Computed values

Crystal; Symmetry; Case; experiment; Functional; Remark; Result
ZnGa2TiN4; Pmn21; Mg on Ga's site; -; r²SCAN, against HSE06's band edges; -; "dopant acceptor ionization energy EA − EV 0.35 eV; min(ET − EV, EC − ET) for the deepest defect level 0.35 eV"
WMoSe4; Ama2; -; WMoSe4 (alloy, P63/mmc): smallest direct gap 1.6 eV (80 K, reflectance); HSE06 hybrid DFT; -; calculated Eg^dir 1.70 eV
Pb₂SF₂; I4/mmm; (001)-oriented surface; -; r²SCAN+rVV10; may be polar; surface energy σ 1.4 J/m²
TiSi₁₀P₁₂; P3m1; -; -; r2SCAN meta-GGA; -; total magnetic moment per atom 0.0 μ_B/atom